Crystal & Space group & System & expt. & Method & Remark & Result \\
\hline
magnesium copper arsenide MgCuAs & P4/nmm & - & - & r2SCAN+rVV10 & - & mass density 5.55 g/cm³; energy above the lowest-energy combination of other phases 14 meV atom⁻¹; atomisation energy per atom 3.43 eV atom⁻¹ \\
GeSeS & Pmm2 & - & - & r2SCAN+rVV10 & - & calculated smallest valence-to-conduction band separation at the same k-point 0.27 eV \\
Mn2Os & Cmcm & - & - & DFT-r2SCAN & - & maximum local magnetic moment 3.46 μB; μ_0M_s 0.00 T; Fermi-level spin polarization magnitude 0.0 %; FM stabilisation energy against the most favourable competing order -264 meV per magnetic atom \\
ordered ThAuIn₀.₅Al₀.₅ & P-4m2 & - & - & PBEsol, Reuss's bound at 300 K & - & Reuss-averaged bulk modulus at room temperature (PBEsol) 99 GPa \\
NaFeMo2O8 & C2/c & - & - & r2SCAN+U & - & transport spin polarization for the optimal current direction 0.0 %; largest altermagnetic splitting between spin-up and spin-down bands 0.00 eV; mean altermagnetic spin-splitting energy ⟨ΔE⟩ 0.000 eV; stabilization energy of the best altermagnetic state over the best non-altermagnetic state -3.1 meV per magnetic atom \\
hafnium tantalum oxide HfTa₂O₇ & C2/c & - & - & DFT-PBE & - & formation energy per atom -3.0 eV atom⁻¹ \\
CdI2-type ytterbium diiodide & - & - & - & DFT-PBE & - & mean atomic volume 46 A^3/atom \\
lanthanum beryllium chloride LaBeCl₅ & C2/c & - & - & r2SCAN+rVV10 & - & calculated smallest valence-to-conduction band separation at the same k-point 4.23 eV \\
mercury(II) telluride & Pnma & - & HgTe (F-43m): formation enthalpy -7.6 kcal/mol (298 K) & r2SCAN+D4 & - & formation energy per atom -0.1 eV atom⁻¹ \\
zinc scandium sulfide ZnSc₂S₄ & Fd-3m & - & - & B3LYP & - & net spin moment 0.0 μB per atom \\
lithium rhodium boride Li₇Rh₇B₄ & Cmmm & - & - & DFT-PBEsol & - & mass density 6.18 g/cm³; electronic density of states at the Fermi level N(EF) 0.33 per eV per atom \\
copper aluminum tantalum nitride CuAl₃TaN₅ & R3m & - & - & DFT-HSE06 & - & net spin moment 0.0 μB per atom \\
YRh₂PtGa₂ intermetallic & Cmmm & - & - & DFT-r2SCAN & - & net spin moment 0.0 μB per atom \\
Sr₃O₂Cl₂ & R-3m & - & - & r2SCAN+rVV10 & - & formation energy per atom -2.8 eV atom⁻¹ \\
nickel iron titanium oxide NiFe₂TiO₆ & R3 & transition: Curie & - & r2SCAN+U fit to orders, Monte Carlo & - & TC (energy-mapping method) 193 K \\
sodium calcium zinc arsenide Na₂CaZn₃As₄ & Cm & - & - & r2SCAN+rVV10 & - & mean atomic volume 20 A^3/atom \\
Lu2Th2O7 & Fd-3m & - & - & DFT-r2SCAN & - & formation energy per atom -3.9 eV atom⁻¹ \\
aluminum orthoarsenate & I-4 & - & AlAsO4 (P3121): volume 13.63 Å³/atom (293 K, diffraction) & DFT-r2SCAN & - & mean atomic volume 16 A^3/atom \\
SmHg₂Ga₂ intermetallic & I4/mmm & - & - & DFT-PBEsol & 4f moments left out & net spin moment 0.0 μB per atom \\
cesium vanadium nitride CsVN₂ & Cmce & - & - & r2SCAN+rVV10 & - & net spin moment 0.0 μB per atom \\
V2OsIr2Zn & P-4m2 & - & - & DFT-r2SCAN & - & maximum local magnetic moment 0.59 μB; μ_0M_s 0.08 T; Fermi-level spin polarization magnitude 4 %; FM stabilisation energy against the most favourable competing order 0.0 meV per magnetic atom \\
PtICl & R-3m & - & - & DFT-HSE06 & - & calculated bandgap 2.1 eV \\
strontium bismuth fluoride SrBiF₆ & Cmme & - & - & DFT-r2SCAN & - & mass density 5.68 g/cm³; atomisation energy per atom 4.13 eV atom⁻¹; electronic density of states at the Fermi level N(EF) 0.33 per eV per atom \\
lithium chromium tin oxide LiCrSnO₄ & Imma & - & - & r2SCAN+U & - & mean atomic volume 11 A^3/atom \\
Ba2MnNbO6 & I4/mmm & - & - & DFT-r2SCAN & - & mean atomic volume 13 A^3/atom \\
sodium tetrahydridoborate & F-43m & - & - & DFT-PBE & - & net spin moment 0.0 μB per atom \\
ruthenium iridium boride Ru₂Ir₂B₃ & P6₃/mmc & - & - & DFT-r2SCAN & - & net spin moment 0.0 μB per atom \\
titanium vanadium nitride TiVN & P4/nmm & - & - & DFT-r2SCAN & - & mean atomic volume 11 A^3/atom \\
potassium sodium zinc hydride KNa₂ZnH₅ & I4/mcm & - & - & DFT-r2SCAN & - & mass density 2.09 g/cm³; energy above the lowest-energy combination of other phases 18 meV atom⁻¹; atomisation energy per atom 2.06 eV atom⁻¹ \\
YRhIn2 & Cmcm & - & - & DFT-r2SCAN & - & net spin moment 0.0 μB per atom \\
sodium iron sulfide NaFeS₂ & Cm & - & - & DFT-HSE06 & - & calculated bandgap 2.0 eV \\
potassium scandium indium sulfide KSc₂InS₄ & R-3m & - & - & r2SCAN+rVV10 & - & calculated bandgap 1.3 eV \\